Formula, Symmetry, Case, Functional, Remark, Result, lab value
ordered Sn0.2Ge0.1Si0.7, R3m, "+3% (0001) biaxial strain, out-of-plane dimension fixed", GFN1-xTB (tight binding), -, "strain energy per atom 17.87 meV atom⁻¹; average in-plane normal stress (+ tensile, − compressive) 3.681 GPa", -
SnKI2Br, Amm2, pressure: 3 GPa, DFT-r2SCAN, -, maximum distance from Br to its first-shell neighbors 3.395 Å; change in cell volume -14.11 %, -
stishovite (SiO2), P42/mnm, +4.5% uniaxial strain along [110], DFT-r2SCAN, -, calculated band gap 5.63 eV, "unstrained SiO2 (P42/mnm): optical gap = 8.75 eV (single crystal, 290 K, optical absorption threshold)"
MoP, P-6m2, +1.2% biaxial strain in the (0001) plane, DFT-PBE, -, mean atomic volume 14.8 Å3/atom, unstrained MoP (P-6m2): volume = 14.35 Å³/atom (diffraction)
ordered Sc0.5In0.125Al0.375N, C2/m, -, PET-OMat-S (machine-learned potential), -, mean atomic volume 10.6 Å3/atom, -
ordered Sn0.25Ge0.75Te, Pm, -, LAK, doubtful: it includes the strain energy of another functional's geometry, formation energy from the elements 0.05 eV atom⁻¹, -
hcp silver, -, -, RPBE, without LO-TO splitting, highest phonon wavenumber at q = 0 (without LO–TO splitting) 145 1/cm, -
tantalum disilicide (TaSi2), Fm-3m, -, PW91, doubtful, electronic DOS in a window of about ±0.2 eV centered on the Fermi energy 0.789 states/eV per atom; mean Fermi speed 5.438 10⁵ m/s, -
K2GeAs2, Ibam, -, DFT-PBEsol, -, cell length a 6.943 Å; unit cell dimension b 13.27 Å; c-axis length 6.549 Å; crystal density 3.309 g/cm^3; average nearest-neighbor distance 2.821 Å; minimum distance from K to its nearest neighbors 3.356 Å, "a = 7.028, b = 13.292, c = 6.548 Å (diffraction, on the paper's own axes)"
Sn3PbO4, Cm, -, DFT (LDA), -, mean atomic volume 17.0 Å3/atom, -
VHfO4, Pc, ε_biax = -3% in the (001) plane, DFT-PBEsol, -, mean atomic volume 10.0 Å3/atom, -
ordered SnS1.8Se0.2, P3m1, -, MACE-MPA-0+D3(BJ) (machine-learned potential), -, frequency of the lowest Γ-point optical mode (negative values denote imaginary frequencies) 15.91 1/cm, -